First-principles data

Formula & Symmetry & Case & Method & Remark & Result & experiment \\
\hline
GaInPAs & Cm & neutral Vac$_{\mathrm{As}}$ (next to 1 Ga and 3 In), periodic cell with 36 atoms & DFT (r2SCAN) & - & computed energy of the lowest unoccupied state relative to the highest occupied state 0.000 eV & - \\
BiNaS$_2$ & - & (11$\bar{2}$0) surface slab, t$_{film}$ ≈ 8 Å, surface ∥ parent {110}_cubic & DFT (PBE) & - & IP 4.75 eV & - \\
Cu2STe & P4mm & Sb substituting for S, 6.25% Sb & PBE+D3(BJ) & - & unit-cell edge length a 3.684 angstrom; cell length c 5.455 angstrom; doped-site bond distance d$_{avg}$, averaged over the 4 nearest neighbours 2.672 angstrom; volume change per atom 1.048 % & - \\
ordered Zr$_{0.5}$Ti$_{0.5}$S$_3$ & Pm & two-dimensional structure, 1-layer & PBE+D3(BJ) & - & energy of cleavage 0.43 J/m2 & - \\
rhombohedral ordered Mg$_{0.25}$Hg$_{0.75}$Se$_{0.125}$S$_{0.125}$Te$_{0.75}$ & R3m & - & MACE-MPA-0 (machine-learned potential) & - & atomic volume 34.3 Å³/atom & - \\
AuInSb$_2$ & P3m1 & (11$\bar{2}$0) facet, 4.3 Å thick & DFT (PBE) & - & computed electronic band gap 0.00 eV & - \\
BiSbSe$_3$ & R3m & - & PBE+D3(BJ) & - & ΔH$_f$ -0.33 eV per atom & - \\
Ga$_2$InPAs$_2$ & P3m1 & Cd$_{\mathrm{In}}$, 1 out of 4 & DFT (r2SCAN) & - & energy of substitution 0.75 eV & - \\
NiCO$_3$ & R$\bar{3}$c & Cr$_{\mathrm{Ni}}$, 1 out of 8 & DFT (PBE) & doubtful: the moment doesn't fit the electron count, so bands are partly filled on this k-mesh & total spin moment per cell 1.694 μB; largest atomic spin magnetic moment 2.949 μB & - \\
Al$_2$ZnS$_4$ & Fd$\bar{3}$m & - & r2SCAN+rVV10 & - & computed electronic band gap 2.88 eV & band gap = 3.5 eV (single crystal, 300 K, optical absorption edge) \\
ordered CaSe$_{0.25}$S$_{0.75}$ & Pm$\bar{3}$m & - & DFT (PBEsol) & - & D$_{calc}$ 3.019 g/cm³; average nearest-neighbor distance 2.846 angstrom; unit-cell edge length a 5.693 angstrom; mean S–neighbor distance (6 nearest neighbors) 2.846 angstrom; mean Se–neighbor distance (6 nearest neighbors) 2.846 angstrom & - \\
delta-MoN & P63mc & - & DFT (PBEsol) & - & unit-cell edge length a 5.681 angstrom; cell length c 5.631 angstrom & a = 5.725, c = 5.608 Å (hexagonal, superstructure cell with doubled axes) \\
Pt$_2$KS$_3$ & R$\bar{3}$m & P$_{\mathrm{S}}$, 1 out of 12 & PET-OMat-S+D3(BJ) (machine-learned potential) & - & energy of substitution 1.08 eV & - \\
NiTi & P4/mmm & - & PET-OMat-S (machine-learned potential) & - & atomic volume 13.6 Å³/atom & NiTi (P21/m): volume = 13.73 Å³/atom (diffraction) \\
elpasolite YNaCs$_2$F$_6$ & Fm$\bar{3}$m & neutral Vac$_{\mathrm{Cs}}$, periodic cell with 30 atoms & DFT (PBE) & - & average outward movement of the atoms coordinating the defect site 0.070 angstrom; largest displacement magnitude among host-lattice atoms 0.106 angstrom & - \\
Ag$_2$Mg & Immm & (001) facet, 4.4 Å thick & DFT (PBE) & doubtful: it includes the strain energy of another functional's geometry & surface energy σ 0.91 J/m2 & - \\